At the r²SCAN+rVV10 level, Tl2WO4 [C2/m, #12] shows a heat of formation of -1.8 eV atom⁻¹. As measured, Tl2WO4 (phase not stated) has a formation enthalpy of -1159 kJ/mol (298 K). At the r²SCAN+U level, LaWO4I [Pc] shows a mass per unit volume of 6.84 g cm⁻³ and a decomposition energy (negative if stable) of -12 meV per atom. According to r2SCAN, Sr2ZnO2Se [R3m, #160] has a calculated VBM–CBM gap of 2.8 eV. According to r2SCAN, Sc3HfZrCN4 [R3m] has a heat of formation of -1.9 eV atom⁻¹. According to r2SCAN, Sc3HgC [Pm-3m, #221] has a net magnetization of 0.1 μ_B/atom. At the HSE06 level, PbZn11Te8Se4 [P1, #1] shows a calculated VBM–CBM gap of 1.6 eV. At the r2SCAN level, Ag3Mo2O8 [R-3m, #166] (remark: the magnetic order is undecided) shows a maximum on-site magnetic moment of 0.17 Bohr magnetons, a μ_0M_s of 0.06 T, an absolute spin polarisation at the Fermi level of 65 % and an energy by which FM order is favored over the best competing order of 1 meV per magnetic atom. At the r2SCAN level, Cu3WSbSe3 [R3m] shows a net magnetization of 0.0 μ_B/atom. At the r2SCAN level, ZnBe4O5 [P21, #4] shows a mass per unit volume of 3.91 g cm⁻³ and an atomisation energy per atom of 5.74 eV atom⁻¹. At the r²SCAN+rVV10 level, TiV2MoO10 [P21, #4] shows a Young's modulus of elasticity of 85 GPa. At the the study of doping limits (r²SCAN, against HSE06's band edges) level, palmierite-type Sr3(PO4)2 shows a p-type Fermi-level pinning energy above the valence-band maximum of 1.01 eV and an EC − EF at the n-type doping limit of 2.21 eV. According to PBEsol, the (302) surface of Ni4B3 [Pnma] (no spin) has a surface energy σ of 2.6 J m⁻². At the HSE06 level, CdInAlGeP4 [Pc, #7] shows a calculated VBM–CBM gap of 2.1 eV. At the r²SCAN+U level, γ-Fe2SiO4 [Fd-3m] shows a compression modulus of 200 GPa. In the lab, it shows a bulk modulus of 197 GPa (powder X-ray diffraction under hydrostatic pressure). According to HSE06, GdTiNbO6 [Pna21, #33] has a calculated minimum vertical gap between the valence and conduction bands of 5.14 eV. At the r²SCAN+rVV10 level, RbPb2BiSe4 [Pmm2, #25] shows a heat of formation of -0.7 eV atom⁻¹. At the r2SCAN level, TaPt2 (103) [Pnma, #62] shows a surface energy σ of 2.3 J m⁻². At the r2SCAN level, VRu3 (10-10) [P63/mmc, #194] shows a work function Φ of 4.6 eV. According to HSE06, orthorhombic antiperovskite Ba3SiO has a calculated VBM–CBM gap of 0.7 eV. Experimentally, Ba3SiO (Pnma) has a band gap of 0.62 eV (orthorhombic inverse perovskite, ceramic, 300 K, diffuse reflectance). At the r²SCAN+rVV10 level, Na2Sr3CaZn5Si5 (0001) [R3m, #160] shows a surface energy σ of 0.3 J m⁻². At the the study of a defect (r²SCAN+rVV10, along one configuration coordinate) level, phosphorus at the sulfur position in Li2SiS3 [Cmc21, #36] shows a width of the acceptor-related luminescence band at room temperature of 0.45 eV and a defect electron-phonon coupling strength (Huang-Rhys S) of 10.7. At the r2SCAN level, Nb6HgAl [P4/nmm] shows a compression modulus of 148 GPa. At the r2SCAN level, Y2PtSn6 [Cmmm, #65] shows a calculated VBM–CBM gap of 0.0 eV. According to r2SCAN, Sr2As7I (210) [P213, #198] (remark: perhaps lowered by a distortion) has a surface energy σ of 0.3 J m⁻². According to r2SCAN, a neutral vacant nitrogen site in YHgHf2N2 [P63/mmc, #194] (N-rich) has an energy of formation of 4.7 eV. At the r2SCAN level, Ho6MnBi2 [P-62m, #189] shows a heat of formation of -0.6 eV atom⁻¹. According to r2SCAN, SiSe2 [Ibam, #72] has a heat of formation of -0.5 eV atom⁻¹. Measurements on it find a formation enthalpy of -180 kJ/mol (298 K, thermochemical tables). According to r²SCAN+rVV10, T2-MgAl2C2 [P-3m1] has an elastic shear modulus of 103 GPa and a Young's modulus of elasticity of 249 GPa. According to r²SCAN+U, LiCuO2 [I41/amd, #141] has an elastic shear modulus of 59 GPa and a Young's modulus of elasticity of 146 GPa. At the r2SCAN level, HfMnAs2 (01-12) [P-3m1, #164] shows a work function Φ of 4.5 eV. At the r2SCAN level, KHfO(AsO4) [Pna21, #33] shows a heat of formation of -2.5 eV atom⁻¹. At the r2SCAN level, Y2ThSiON4 (111) [Fmm2, #42] shows a surface energy σ of 1.4 J m⁻².